{"formula": "Zn2WO4", "sg": "Imm2", "xc": "r2SCAN", "density [g/cm³]": 8.12, "energy above competing phases [meV/atom]": 74, "cohesive energy [eV/atom]": 4.96}
{"formula": "NiAs-type nickel bismuthide", "sg": "P63/mmc", "xc": "PBEsol", "volume [Å³ per atom]": 18.9}
{"formula": "CuGa5Te8", "sg": "P-42m", "case": "temperature: 600, bands: hse06, carriers: holes, doping: 19", "xc": "phonons at Γ and the response to a field (r2SCAN+rVV10)", "static permittivity, as AMSET was given it": 13.2, "polar phonon's effective energy [meV]": 23}
{"formula": "magnesium oxide", "sg": "Pm-3m", "xc": "PBE0", "volume [Å³ per atom]": 9.0, "expt.": "MgO (Fm-3m): volume = 9.34 Å³/atom (diffraction)"}
{"formula": "(1 0 0) barium hexafluorotitanate surface", "sg": "Fm-3m", "xc": "r2SCAN+U+rVV10", "surface energy [J/m²]": 0.27}
{"formula": "In2AlP3", "sg": "Imm2", "case": "temperature: 300", "xc": "Boltzmann equation in r2SCAN", "mean lattice thermal conductivity in r2SCAN at 300 K [W/(m K)]": 33.38, "lattice thermal conductivity in its worst direction at 300 K by the Boltzmann equation in r2SCAN [W/(m K)]": 29.82, "ratio of the best direction's lattice thermal conductivity to the worst's at 300 K by the Boltzmann equation in r2SCAN": 1.34, "mean width of the phonons, as a share of their frequency, at 300 K by the Boltzmann equation in r2SCAN [%]": 0.55, "share of the lattice thermal conductivity that is tunnelling between modes at 300 K by the Boltzmann equation in r2SCAN [%]": 0.14}
{"formula": "Cu2CdO4", "sg": "I41/a", "xc": "PBEsol with ACBN0's U's", "calculated band gap by ACBN0 [eV]": 0.61}
{"formula": "hübnerite (manganese tungstate)", "case": "temperature: 300, mass of: Mn, mass: 183.8", "xc": "Boltzmann equation in r2SCAN+U, with Mn's mass set to 183.8", "remark": "without scattering by spins", "lattice thermal conductivity along b at 300 K by the Boltzmann equation in r2SCAN+U, with one element's mass changed [W/(m K)]": 3.20, "lattice thermal conductivity along c at 300 K by the Boltzmann equation in r2SCAN+U, with one element's mass changed [W/(m K)]": 7.59}